First-principles data

HSE06 run on YScAu2Ge2 [P3m1], (11-20) surface, 4.4 Å film (remark: doubtful) finished: calculated band gap = 0.2 eV
HSE06 run on Pb2HgSnTeSe3 [Pm] (remark: doubtful: the cells may differ in a second way, such as a distortion that only some of them made, so their differences needn't come from the stated change) finished: calculated band gap = 0.0 eV
LDA run on hexagonal SnBr2 (tin(II) bromide) [P6_3/m], (10-10) slab, 14.3 Å film finished: calculated band gap = 2.4 eV; vs lab value: bulk SnBr2 (Pnma): band gap 3.4 eV (powder, 300 K, diffuse reflectance)
HSE12 run on rhombohedral AlP3 [R-3m] finished: calculated band gap = 0.0 eV